Computed values

formula  symmetry  system  theory  cell volume per atom [Å3/atom]  observed
CdHgZn2Te4  I-4, No. 82  -  Stillinger-Weber (force field)  31.0  -
CsIBr2 (cesium dibromoiodide)  P63/mmc, No. 194  -  SCAN  60.9  -
Ba2MgF6  I4/mmm, No. 139  -  DFT (PBEsol)  14.6  -
HfSnO4  Cmmm, No. 65  -1.5% biaxial strain in the (100) plane  DFT (PBEsol)  12.1  -
MgAg2SnS4  P-42m  -  r2SCAN meta-GGA  23.9  -
Ag2ZrP2  P-3m1  -  PET-OMat-S (machine-learned potential)  18.6  -
ordered Mg0.25Zn0.75O  P-4m2, No. 115  -  DFT-LDA  11.3  -
MgCd2STe2  C2, No. 5  -  DFT (PBEsol)  27.0  -
CaSc2In3  P4/mmm, No. 123  -  DFT (PBEsol)  23.4  -
ScTaAg8  P4/m, No. 83  -  HSE06 hybrid DFT  17.6  -
MgHg3RhNi  C2/m, No. 12  at 8 GPa  HSE06 hybrid DFT  18.6  -
CaZr2Pt2  I4/mmm, No. 139  -  PET-OMAD-S (machine-learned potential)  22.6  -
ordered Rb0.5K2.5P  P3m1, No. 156  +0.75% biaxial strain in the (0001) plane  Hartree-Fock  40.2  -
SrAlF6  Fm-3m, No. 225  -  mBEEF  18.7  -
Al4B2N4AsP  Cm, No. 8  -  DFT (PBEsol)  11.4  -
TaWMo  Amm2, No. 38  -  r²SCAN+SOC  16.4  -
YHf2Rh3  P4/mmm, No. 123  -  DFT (PBEsol)  17.8  -
CdSnZn2Te4  C2/m, No. 12  -  DFT (PBEsol)  25.5  -
IrCo2GeSi2  P4mm, No. 99  -  DFT (PBEsol)  11.8  -
Ba2LaNbO6  I4/m, No. 87  -1.6% uniaxial strain along [100]  HSE06 hybrid DFT  15.9  unstrained Ba2LaNbO6 (C2/m): volume = 16.10 Å³/atom (diffraction)
SrAuSn3  I4mm, No. 107  -  SOGGA  26.8  -
cubic mercury telluride  F-43m, No. 216  -  N12-SX  35.5  volume = 33.70 Å³/atom (diffraction)
AlB2N3  P3m1, No. 156  +1% uniaxial strain along [11-20]  PET-OMAD-S (machine-learned potential)  7.4  -
ordered Ga0.25Al0.75N  P-43m, No. 215  -0.75% biaxial strain in the (001) plane  r2SCAN meta-GGA  10.6  -